Experimentally, unstrained Bi2O2Se (I4/mmm) has a volume of 18.49 Å³/atom (diffraction). Within MACE-MPA-0 (machine-learned potential), Bi2O2Se (I4/mmm) (biaxially strained by -0.8% in the (001) plane) is found to have a volume of 18.9 Å³ per atom.

Li3V3ZnO8 (C2/m) was studied in PBE+U, where its net magnetic moment equals 0.13 μB per atom.

Within PET-OMAD-S (machine-learned potential), SnGe (Pmna) (biaxially strained by +0.5% in the (001) plane) is found to have a volume of 28.4 Å³ per atom.

PtNiGeSi (Pmc21) (+3% uniaxial strain along [001], other dimensions held) was studied in PBEsol, where its density of states within about 0.2 eV of the Fermi level equals 0.248 states/eV per atom, its energy relative to the unstrained cell equals 9.651 meV/atom and its uniaxial stress, positive in tension equals 7.121 GPa.

Within PBEsol, KScO2 (R-3m) (remark: without LO-TO splitting) is found to have a highest zone-center phonon frequency of 520 cm⁻¹.

Experiment gives HfO2 (P21/c) a volume of 11.53 Å³/atom (diffraction). Within PW91, rutile HfO2 is found to have a volume of 12.7 Å³ per atom.

Within PBE+rVV10L, Ti2TaNbCo8 (P3m1) (remark: doubtful: it includes the strain energy of another functional's geometry) is found to have a formation energy of -0.25 eV per atom.

Within PBEsol, HgSiCS (P3m1) is found to have a lowest optical phonon at the zone centre (negative if imaginary) of 40.81 cm⁻¹.

InGa3AlP5 (R3m) (biaxially strained by +2.25% in the (0001) plane) was studied in PET-OMat-S (machine-learned potential), where its energy relative to the unstrained cell equals 10.66 meV/atom and its mean in-plane stress, positive in tension equals 3.335 GPa.

Within PET-OMat-S (machine-learned potential), W2Co2CuAl3 (Pmmm) (remark: doubtful: it relaxed to a cell whose proportions differ from the given one's by over 8%) is found to have a formation energy of -0.02 eV per atom.

Experimentally, LiNbS2 (P63/mmc) has a volume of 15.49 Å³/atom (diffraction). LiNbS2 (P3m1) was studied in SevenNet-0 (machine-learned potential), where its volume equals 16.2 Å³ per atom.

Within LDA, NiAs-type TiAs (P63/mmc) (-0.8% biaxial strain in the (0001) plane) is found to have a volume of 16.6 Å³ per atom.

LiScF4 (R-3m) (+3% shear, axes [0001] and [1-100]) was studied in PBE (remark: doubtful), where its mean electron effective mass equals 8.27 electron masses.

In the lab, GeO2 (rutile, P42/mnm) shows a band gap of 4.68 eV (10 K, optical absorption). Within r²SCAN, beta-quartz GeO2 is found to have a calculated band gap of 4.03 eV.

In experiments on LaZn (Pm-3m), the formation enthalpy is -0.3109 eV/atom (powder, 298 K, solution calorimetry in liquid tin). CsCl-type LaZn (Pm-3m) was studied in PBE+D3, where its formation energy equals -0.29 eV per atom.

Sn3GeO8 (P2) (uniaxial strain ∥ [010]: +1%) was studied in rSCAN, where its volume equals 11.2 Å³ per atom.